DFT results

zinc germanium phosphide (ZnGeP2) [#115] / vdW-DF-cx / V/N 20 Å³ per atom [experiment: ZnGeP2 (I-42d): volume 20.05 Å³/atom (diffraction)]
ordered Ga0.75Al0.25Sb [#38] / PBEsol / V/N 29 Å³ per atom